Calculated properties

PBEsol predicts that AlPS4 (I-4) (-2% biaxial strain in the (001) plane) has an average volume per atom of 21.6 Å^3/atom. In experiments on unstrained AlPS4 (P222), the volume is 23.99 Å³/atom (diffraction).